First-principles data

With HSE06, we obtain for YRbTe2 (P6_3/mmc, #194) a calculated bandgap of 2.0 eV.
With r2SCAN, we obtain for Nd3AgSiSe7 (P63) an ion-clamped dielectric constant of 8.00.
With r2SCAN, we obtain for Cs4MgI3Br3 (R3c) a magnetic moment of 0.0 Bohr magnetons per atom.
With HSE06, we obtain for AgLi5As2 (I-42d, #122) a magnetic moment of 0.0 Bohr magnetons per atom.
Calculations on cubic MoC with time-dependent LDA yield a main peak position of the TDDFT energy-loss function of 27.1 eV.
Calculations on the (1 1 0) surface of CdCu2Zr (Fm-3m, #225) with r2SCAN yield a surface formation energy of 1.7 J m⁻².
Calculations on β-AgI (P63mc) with r2SCAN yield an atomic volume of 36 Å3/atom. In the lab, it shows a volume of 34.03 Å³/atom (diffraction).
Calculations on Na3OBr (Pm-3m) with r2SCAN+rVV10 yield a magnetic moment of 0.0 Bohr magnetons per atom.